Computed values

Q: What does r²SCAN+D3(BJ) give for PtSSe in P3m1, no. 156 (+1% axial strain in the [11-20] direction)?
A: The a is 3.638 Å, the c is 20.60 Å, the density is 8.558 g cm⁻³, the average nearest-neighbor distance is 2.443 Å, the shortest S–neighbor distance in the first coordination shell is 2.405 Å and the d_max from S to its first coordination shell is 2.425 Å.

Q: What does PBEsol give for Fe6CN2 in P-31m, no. 162?
A: The a is 4.684 Å, the c is 4.289 Å, the density is 7.642 g cm⁻³, the average nearest-neighbor distance is 1.891 Å, the shortest N–neighbor distance in the first coordination shell is 1.890 Å and the d_max from N to its first coordination shell is 1.890 Å.

Q: What does rev-vdW-DF2 give for WS3 in Pbcn, no. 60 (at 1.5 GPa)?
A: The a is 8.248 Å, the b is 10.75 Å, the c is 8.247 Å, the density is 5.086 g cm⁻³, the average nearest-neighbor distance is 2.203 Å and the shortest S–neighbor distance in the first coordination shell is 2.123 Å.

Task: estimate the r²SCAN result for TaNbCo in P4/nbm.
Answer: a 6.077 Å, c 9.977 Å, density 12.00 g cm⁻³ and average nearest-neighbor distance 2.561 Å

Task: estimate the HSE06 result for ordered Sn0.25Ge0.75Se0.75Te0.25 in Amm2, no. 38 ((100) plane strained biaxially by -1%).
Answer: a 4.126 Å, b 8.136 Å, c 11.74 Å, density 5.906 g cm⁻³, average nearest-neighbor distance 2.676 Å and shortest Se–neighbor distance in the first coordination shell 2.552 Å

Q: What does rVV10 give for C51H33Cl3O4S4 in P1 (at 2 GPa)?
A: The a is 8.550 Å, the b is 9.071 Å, the c is 12.87 Å, the density is 1.697 g cm⁻³, the average nearest-neighbor distance is 1.210 Å and the shortest S–neighbor distance in the first coordination shell is 1.463 Å.
In experiments on C51H33Cl3O4S4 (P1), a = 8.976, b = 9.301, c = 13.594 Å (single crystal, 150 K, single-crystal X-ray diffraction, on the paper's own axes).

Q: What does r²SCAN+rVV10 give for PtTaF6 in C2/m (-3.6% biaxial strain in the (100) plane)?
A: The a is 8.754 Å, the b is 5.830 Å, the c is 4.768 Å, the density is 7.114 g cm⁻³, the average nearest-neighbor distance is 1.946 Å and the shortest Pt–neighbor distance in the first coordination shell is 2.153 Å.

Task: estimate the PBEsol result for Ag2InSn in P2_1/m, no. 11.
Answer: a 5.692 Å, b 4.846 Å, c 6.079 Å, density 8.918 g cm⁻³, average nearest-neighbor distance 2.860 Å and conventional unit cell angle β 93.96 degrees

Q: What does r²SCAN+D3(BJ) give for Zr2VS4Se2 in P3m1, no. 156 (at 4 GPa)?
A: The a is 3.445 Å, the c is 17.97 Å, the density is 4.669 g cm⁻³, the average nearest-neighbor distance is 2.529 Å, the shortest Zr–neighbor distance in the first coordination shell is 2.534 Å and the d_max from Zr to its first coordination shell is 2.543 Å.

Q: What does PBEsol give for CrCu3 in Pmmn, no. 59 ((001) plane strained biaxially by -2%)?
A: The a is 4.106 Å, the b is 5.131 Å, the c is 4.508 Å, the density is 8.485 g cm⁻³, the average nearest-neighbor distance is 2.516 Å and the shortest Cu–neighbor distance in the first coordination shell is 2.505 Å.

Task: estimate the r²SCAN+D3(BJ) result for TiS2 in R-3m, no. 166 (at 3 GPa).
Answer: a 3.360 Å, c 17.84 Å, density 3.198 g cm⁻³, average nearest-neighbor distance 2.397 Å, shortest Ti–neighbor distance in the first coordination shell 2.397 Å and d_max from Ti to its first coordination shell 2.397 Å
As measured, TiS2 (P-3m1) at ambient pressure has a density of 3.22 g/cm³ (approximate).

Q: What does r²SCAN give for Mn5CuGe2 in Amm2, no. 38 (-3% axial strain in the [010] direction)?
A: The a is 4.433 Å, the b is 5.199 Å, the c is 9.417 Å, the density is 7.399 g cm⁻³, the average nearest-neighbor distance is 2.592 Å and the shortest Ge–neighbor distance in the first coordination shell is 2.600 Å.